Computed values

Compound	Symmetry	System	Theory	Remark	Result	experimental value
Al1 In2 N5 Sc2	R3m	-	PBE	-	hole mass (harmonic mean over directions) 0.564 m_e	-
Al2 Ga3 N5	I$\bar{4}$m2	-1% [100] uniaxial strain	PBE	-	energy relative to the unstrained cell 1.159 meV/atom; uniaxial stress, positive in tension -2.889 GPa	-
ilmenite-type MgSnO3	R-3	-	MACE-MPA-0 (machine-learned potential)	-	elastic constant C44 66.80 GPa	-
Al1 Ba1 H1 Si1	P3m1	(0001) in-plane biaxial strain of +1%, no out-of-plane cell relaxation	LDA	-	computed smallest direct gap 1.138 eV	-
L10 AuCu	P4/mmm	(001) in-plane biaxial strain of +2%, no out-of-plane cell relaxation	EAM (force field)	doubtful: it relaxed to a cell whose proportions differ from the given one's by over 8%	energy relative to the unstrained cell 10.13 meV/atom; mean in-plane stress, positive in tension 5.441 GPa	-
AlB2-type WB$_2$	-	-	PET-OMat-S (machine-learned potential)	-	shear modulus (Hill average) 113.4 GPa; Young's modulus (Hill average) 297.9 GPa; elastic constant C11 520.6 GPa; elastic constant C12 132.0 GPa; elastic constant C13 226.6 GPa; elastic constant C33 267.6 GPa	-
Ag1 In2 Sn2	I4/mmm	+2% [110] uniaxial strain	r2SCAN+rVV10	-	computed band gap 0.00 eV	-
Ti3 Zn1	Pm$\bar{3}$m	at the lattice parameters of Ti$_3$Au	r2SCAN	-	Poisson's ratio (Hill average) 0.281; longitudinal speed of sound in a polycrystal 5.671 km/s; transverse speed of sound in a polycrystal 3.130 km/s; elastic Debye temperature 406.6 K	-
spinel Co$_2$SiO$_4$	-	(001) plane strained biaxially by +3%	PBE	doubtful	strain normal to the (001) plane -2.679 %	-
layered alpha-LiAlO$_2$	-	(0001) plane strained biaxially by -0.75%	r2SCAN+D3(BJ)	doubtful	hole mass (harmonic mean over directions) 1.710 m_e	-
I2 Sr1	Fm$\bar{3}$m	(001) plane strained biaxially by +1.5%	PBE	doubtful	mean electron mass 0.54 m_e	-
Cd1 S3 Se1 Zn3	P3m1	(0001) plane strained biaxially by +3%	Stillinger-Weber (force field)	-	volume 22.6 Å³/atom	-
Al1 As1 In2 P2	Imm2	-2% [010] uniaxial strain	PBEsol	doubtful	mean electronic relative permittivity 10.83; long-wavelength refractive index (mean over directions) 3.290	-
Sn3SiC2	P3m1	at 4 GPa	rVV10	-	lattice constant a 3.260 Å; lattice constant c 12.04 Å; density 6.117 g/cm³; mean distance to the nearest neighbour 2.136 Å; shortest distance from Si to its first shell of neighbours 2.017 Å; longest distance from Si to its first shell of neighbours 2.017 Å	-
Al3P2As	P3m1	-2.4% uniaxial strain along [0001]	PBE	-	static permittivity 10.7	-
B5 In1 N3 Sb3	C2	-	PET-MAD-S 1.6+D3(BJ) (machine-learned potential)	-	energy of formation 0.19 eV/atom	-
Mo1 Te4 W1	-	nanosheet	PBE	-	lowest optical phonon at the zone centre (negative if imaginary) 71.72 cm⁻¹	-
O12 Sr4 Ti3 Zr1	Pmmm	(010) in-plane biaxial strain of +1%, no out-of-plane cell relaxation	r2SCAN	doubtful	hole mass (harmonic mean over directions) 1.282 m_e	-
Fe2 O14 P4 Sr1	P$\bar{1}$	AFM, alternating (001) planes	HSEsol	-	computed smallest direct gap 3.726 eV; largest spin moment on one atom 4.297 μB	-
Ge1 O8 Si1 Zn4	I$\bar{4}$	-	PBE	-	mean electron mass 0.30 m_e	-
Cl2 La1 N2 Sb1	Pmm2	at the lattice parameters of LaSbN$_2$Br$_2$	PBE+D3(BJ)	-	computed band gap 0.00 eV	-
O5 V2	P$\bar{1}$	-	r2SCAN+D3(BJ)-ATM	-	volume 12.8 Å³/atom	O5 V2 (Pmmn): volume 12.80 Å³/atom (292 K, diffraction)
Li5AgO2S	P4/mmm	-0.75% uniaxial strain along [100]	r2SCAN	doubtful	mean electron mass 0.83 m_e	-
Ag3 Cu2 Ni1 Sn2	Pmm2	-	LDA	-	density of states within about 0.2 eV of the Fermi level 0.333 states/eV per atom	-